Formula; Space group; Case; Theory; Remark; Result; observed
Hg₂SSe; #122; -; Stillinger-Weber (force field); -; frequency of the lowest Γ-point optical mode (negative values denote imaginary frequencies) 67.39 1/cm; -
TiNi; #51; on the lattice of TiPd; WC; -; "density of states N(E) averaged over approximately EF ± 0.2 eV 1.242 states/eV per atom; average Fermi velocity 2.471 10⁵ m/s"; -
K₄ZnP₂; #166; -; PBEsol; -; "density 2.050 g/cm³; mean nearest-neighbor separation 2.800 Å; lattice parameter along the a axis 5.552 Å; c lattice constant 25.83 Å; mean Zn-site bond distance (CN = 2) 2.193 Å"; a = 5.664, c = 26.101 Å (diffraction)
VNIBr3; P-1; -; LDA; doubtful; reciprocal of the direction-averaged inverse hole effective mass 1.579 m_0; -